DFT results

r²SCAN predicts that Co_{Al} in chalcopyrite silver aluminium selenide (Co doping level: 6.25%) has a calculated max. energy gap near EF of 0.800 eV and a calculated energy gap between occupied and unoccupied states of 0.184 eV. Experimentally, undoped AgAlSe2 (I-42d) has a band gap of 2.55 eV.
MGGAC predicts that V_{P}[0] (site 4 of 4) in InAl₇P₄As₄ in Pm, no. 6 (32-atom supercell) (remark: doubtful) has a calculated max. energy gap near EF of 0.590 eV.
HSE predicts that Seᵢ[0] in MgCd₂Zn₂Se₅ in R3m, no. 160 (40-atom supercell) has a calculated max. energy gap near EF of 1.947 eV and a calculated energy gap between occupied and unoccupied states of 1.947 eV.
B3PW91 gives In₆GaAlN₈ in Cm, no. 8 a calculated max. energy gap near EF of 1.590 eV and a calculated energy gap between occupied and unoccupied states of 1.590 eV.
LC-ωPBE predicts that chalcopyrite cadmium tin phosphide in I4̄2d, no. 122 has a calculated max. energy gap near EF of 5.645 eV and a calculated energy gap between occupied and unoccupied states of 5.645 eV. In the lab, CdSnP2 (I-42d) shows a band gap of 1.2 eV.
M05 predicts that Sr₂CaO₃ in Fddd, no. 70 has a calculated max. energy gap near EF of 6.154 eV and a calculated energy gap between occupied and unoccupied states of 6.154 eV.
r²SCAN gives Sr₃Sn₁₂PSe₁₄ in C2, no. 5 a calculated max. energy gap near EF of 0.362 eV and a calculated energy gap between occupied and unoccupied states of 0.000 eV.
r²SCAN+D3(BJ)-ATM gives Mg₈O₂AsS₅ in Cm, no. 8 (dopants on mutually distant sites) a calculated max. energy gap near EF of 1.761 eV and a calculated energy gap between occupied and unoccupied states of 0.625 eV.
HSEsol predicts that Tl4SiS4 in Cc has a calculated max. energy gap near EF of 2.377 eV and a calculated energy gap between occupied and unoccupied states of 2.377 eV. Measurements on Tl4SiS4 (phase not stated) find a band gap of 2.2 eV.
GGA-PBEsol predicts that a neutral Ba vacancy in BaZnCr2O8 in R-3 (48-atom cell) has a calculated max. energy gap near EF of 2.501 eV and a calculated energy gap between occupied and unoccupied states of 0.000 eV.
HSE predicts that In_{Ga} (site 3 of 7) in Ga₇P₅Sb₂ in Cm, no. 8 (site fraction 1/21) has a calculated max. energy gap near EF of 0.526 eV and a calculated energy gap between occupied and unoccupied states of 0.526 eV.
LDA predicts that Ta_{Mo} in Sr₂MoO₅ in C2/m, no. 12 (site fraction 1/4) has a calculated max. energy gap near EF of 2.773 eV and a calculated energy gap between occupied and unoccupied states of 0.000 eV.
GGA-PBEsol predicts that FrK2As in Fm-3m has a calculated max. energy gap near EF of 0.558 eV and a calculated energy gap between occupied and unoccupied states of 0.558 eV.
SOGGA11-X gives KYSiS₄ in P2₁, no. 4 a calculated max. energy gap near EF of 5.758 eV and a calculated energy gap between occupied and unoccupied states of 5.758 eV.
HSE predicts that V_{O}[0] in LaPbSbO₆ in P312, no. 149 (27-atom supercell) has a calculated max. energy gap near EF of 2.863 eV and a calculated energy gap between occupied and unoccupied states of 2.863 eV.
WC predicts that Sc₂MnTiO₆ in R3, no. 146 has a calculated max. energy gap near EF of 1.350 eV and a calculated energy gap between occupied and unoccupied states of 1.350 eV.